First-principles data

K2AlH5 [P4/mmm]
functional: DFT-PBEsol
total (electronic + ionic) dielectric constant: 6.8

RhO2 [R-3m]
functional: HSE06+D3(BJ)
theoretical bandgap energy: 0.00 eV

ZrS [P4/nmm]
functional: optB88-vdW
volume per atom: 18.2 Å3/atom
lab value: volume = 19.88 Å³/atom (diffraction)

YCo2P2 [I4/mmm], (100) in-plane biaxial strain of -0.8%
functional: DFT-HSE06
theoretical bandgap energy: 0.00 eV

ScAlIn [F-43m]
functional: HSE12s
bulk modulus B: 64 GPa

InGa3AlAs5 [Imm2]
functional: DFT-PBEsol
hole effective mass (harmonic mean over directions): 0.082 mₑ
shear modulus (VRH average): 37.96 GPa
polycrystalline Young's modulus (Hill): 95.69 GPa
VRH Poisson's ratio: 0.261
estimated Vickers hardness (empirical correlation): 5.731 GPa

SrAlGaTe4 [I222]
functional: TASK
average electron effective mass: 0.30 mₑ

TiAl4 [R-3m]
functional: DFT-r2SCAN
electronic DOS in a window of about ±0.2 eV centered on the Fermi energy: 0.495 states/eV per atom
ħω_p (directional average): 6.135 eV
intraband plasma frequency ω_p (E ∥ ab): 7.158 eV
ħω_p,c: 3.234 eV
direction-averaged ρλ: 10.35 10⁻¹⁶ Ω m²
resistivity–mean free path product in the basal plane: 7.855 10⁻¹⁶ Ω m²